DFT results

Task: estimate the PBEsol+DMFT result for Fe7Al2 (P-3m1).
Answer: largest lasting moment of a d shell in the paramagnet 2.220 μB and largest instantaneous moment of a d shell 2.540 μB

Task: estimate the vdW-DF-cx result for GeTe (P63/mmc).
Answer: density of states within about 0.2 eV of the Fermi level 0.165 states/eV per atom and mean Fermi velocity 5.976 10⁵ m/s

Measurements on unstrained Ag2PdO2 (Immm) find a volume of 13.56 Å³/atom (diffraction).
Q: What does DFT (LDA) give for Ag2PdO2 (Immm) (-2% biaxial strain in the (010) plane)?
A: The volume is 12.5 Å³ per atom.

As measured, CuAlSe2 (I-42d) has a volume of 21.54 Å³/atom (diffraction).
Q: What does DFT-r2SCAN give for chalcopyrite CuAlSe2?
A: The volume is 21.6 Å³ per atom.

Q: What does SevenNet-l3i5 (machine-learned potential) give for Ag5Au2 (I4/mmm) (+2% biaxial strain in the (100) plane)?
A: The volume is 18.3 Å³ per atom.

When C31H16Br2N9 (P-1) at ambient pressure is measured, the volume is 12.22 Å³/atom (293 K, diffraction).
Q: What does r2SCAN+D3(BJ) give for C31H16Br2N9 (P-1) (at p = 1.5 GPa)?
A: The volume is 10.8 Å³ per atom.

Q: What does MS-PBEl give for Cu7Fe (Fm-3m) (remark: not the ground state)?
A: The density of states within about 0.2 eV of the Fermi level is 0.779 states/eV per atom, the spin polarisation near the Fermi level is -65.93 % and the largest spin moment on one atom is 2.537 μB.

Q: What does SCAN give for RuAuP (F-43m) (remark: doubtful: it includes the strain energy of another functional's geometry)?
A: The formation energy is 0.00 eV per atom.

Q: What does DFT-HSE06 give for TiAgGe2 (P4/nmm) (remark: without LO-TO splitting)?
A: The highest zone-center phonon frequency is 244 cm⁻¹.

Task: estimate the rev-vdW-DF2 result for InGaO3 (Cmc2_1).
Answer: hole mass (harmonic mean over directions) 1.526 m_e

Measurements on Ca3SiO (Pnma) find a band gap of 0.87 eV (powder, diffuse reflectance).
Task: estimate the DFT-HSE06 result for orthorhombic antiperovskite Ca3SiO (Pnma).
Answer: computed band gap 0.65 eV

Task: estimate the DFT-r2SCAN result for Sr2PdGa3 (Fmmm).
Answer: density 5.379 g/cm³, mean distance to the nearest neighbour 2.775 Å, lattice constant a 8.844 Å, lattice constant b 9.210 Å, lattice constant c 14.88 Å and shortest distance from Pd to another atom 2.509 Å

Q: What does DFT-HSE06 give for NiCo2HfO6 (R3) (biaxial ε∥ = +0.8%, (0001) plane)?
A: The mean electron effective mass is 1.37 electron masses.

Q: What does AM05 give for LaRh2Si2 (I4/mmm)?
A: The computed band gap is 0.00 eV.

Task: estimate the DFT-PBEsol result for FeRh2Ag (P4/mmm) (remark: not the ground state).
Answer: formation energy 0.12 eV per atom

Task: estimate the vdW-DF-C09 result for La2CoCrO6 (R-3) (remark: doubtful: it includes the strain energy of another functional's geometry).
Answer: formation energy -2.84 eV per atom

Q: What does DFT (LDA) give for Li4RuO4 (I4/m)?
A: The volume is 9.9 Å³ per atom.

Q: What does DFT-r2SCAN give for Al4SiS4 (Cc)?
A: The volume is 21.0 Å³ per atom.

Q: What does DFT-HSE06 give for Cs3Ag2I (P4/mmm) (uniaxially strained by +3% along [100], zero transverse strain)?
A: The computed smallest direct gap is 1.313 eV, the energy relative to the unstrained cell is 2.151 meV/atom and the uniaxial stress, positive in tension is 0.455 GPa.

Task: estimate the DFT-r2SCAN result for WMoRuCo5 (P1).
Answer: volume 11.7 Å³ per atom

Experimentally, BaPt (P63/mmc) has a volume of 30.01 Å³/atom (293 K, diffraction).
Q: What does PET-OMat-S (machine-learned potential) give for BaPt (P6_3/mmc)?
A: The volume is 31.6 Å³ per atom.

Q: What does DFT-PBEsol give for CoCu4Al5 (C2/m)?
A: The formation energy is -0.28 eV per atom.

Q: What does rev-vdW-DF2 give for TiCrNb16 (C2/m)?
A: The computed band gap is 0.00 eV.

Q: What does DFT-HSE06 give for RbKNaAs (P6_3mc)?
A: The computed smallest direct gap is 0.658 eV and the hole mass (harmonic mean over directions) is 0.839 m_e.

Q: What does r2SCAN+D4 give for C6H13ClN2 (Cmc2_1) (at p = 1 GPa)?
A: The mean electron effective mass is 1.17 electron masses.

Task: estimate the r2SCAN+D3(BJ) result for RbZn2Cl5 (C2) (remark: doubtful: it includes the strain energy of another functional's geometry).
Answer: formation energy -1.64 eV per atom

Task: estimate the SCAN+rVV10 result for HfNbSnS6 (P-31m) (remark: doubtful: it includes the strain energy of another functional's geometry).
Answer: formation energy -1.11 eV per atom

Task: estimate the MACE-MPA-0 (machine-learned potential) result for RuPd3Ge2Si2 (P4mm) (+1.5% biaxial strain in the (001) plane).
Answer: volume 15.0 Å³ per atom

Task: estimate the DFT (LDA) result for HfMn2Al5 (I4/mmm).
Answer: density of states within about 0.4 eV of the Fermi level 0.465 states/eV per atom and largest spin moment on one atom 2.038 μB

Task: estimate the DFT (LDA) result for Sc4AsS4 (C2/m) (uniaxial strain ε = +3% along [100]).
Answer: density of states within about 0.2 eV of the Fermi level 0.279 states/eV per atom

Q: What does PET-OMat-S (machine-learned potential) give for PtInGa (P4/nmm) (remark: without LO-TO splitting)?
A: The highest zone-center phonon frequency is 171 cm⁻¹.

Measurements on LaBr3 (P63/m) find a density of 5.057 g/cm³ (298 K).
Q: What does DFT-HSE06 give for LaBr3 (P6_3/mmc)?
A: The density is 5.400 g/cm³, the mean distance to the nearest neighbour is 3.073 Å, the lattice constant a is 5.354 Å, the lattice constant c is 9.379 Å and the mean distance from the Br site to its first shell of neighbours is 3.394 Å.